DFT results

PBEsol+DMFT at 600 K with a fixed double counting run on La3Mn4Sn4 (Immm) finished: magnetic-ion contribution to the states at the poorer edge of the DMFT gap (0 if there is no gap or a wide band sets it) = 0.00 %, DMFT lasting moment m averaged over the Mn sites = 3.74 μB
PBEsol+DMFT at 600 K with a fixed double counting, paramagnetic run on Fe2NiB (Pnma) finished: DMFT-calculated electronic gap of the paramagnet = 0.0 eV, DMFT quasiparticle mass enhancement m*/m_b = 2.60, DMFT Sommerfeld coefficient per mole of formula units = 50.5 mJ/(mol K²), maximum instantaneous local moment along a single axis (DMFT) = 2.11 μB, DMFT local moment m_loc on long timescales = 1.24 μB
r2SCAN run on MnInO3 (P63/mmc) finished: formation enthalpy = -1.97 eV per atom
r2SCAN run on strontium metaniobate (SrNb2O6) (C2/c) finished: average volume per atom = 12.9 Å3/atom [observed: SrNb2O6 (P21/c): volume 13.18 Å³/atom (diffraction)]
r2SCAN+U+rVV10 run on ScV2O6 (Cm) (remark: the magnetic order is undecided) finished: magnetic moment per atom = 0.11 Bohr magnetons per atom
G0W0 with the Bethe-Salpeter equation (from r2SCAN) run on rubidium calcium trichloride (RbCaCl3) (R-3c) finished: theoretical optical bandgap at the G0W0/BSE level = 7.63 eV, energy of the lowest-lying direct excitonic state at the G₀W₀+BSE level = 7.64 eV, theoretical excitonic binding energy entering the optical bandgap = 1.00 eV
PBEsol run on MgRhSb (F-43m) finished: theoretical band gap E_g = 0.00 eV
HSE06 run on Er2OS2 (P21/c) (remark: 4f levels left out) finished: theoretical band gap E_g = 3.64 eV
AFQMC on the volume (with the RPA's size correction) run on ordered CaGe0.5Si0.5N2 (I-42m) finished: B_0 (AFQMC) = 144.9 GPa, volume from auxiliary-field quantum Monte Carlo = 13.20 Å3/atom, relative AFQMC correction to the equilibrium volume = 0.8 %
r2SCAN run on Rb2As3 (Fmmm) finished: magnetic moment per atom = 0.00 Bohr magnetons per atom
r2SCAN run on Ag2HfS3 (Cmce) finished: bulk modulus = 77 GPa
r2SCAN run on MnPd5Zn2 (I4/mmm) finished: maximum atomic magnetic moment μ_max = 4.27 μB, magnetic polarization J = 0.00 T, abs((N_↑ − N_↓)/(N_↑ + N_↓)) at E_F = 0.00 %, E(lowest non-FM order) − E(FM) = -23 meV per magnetic atom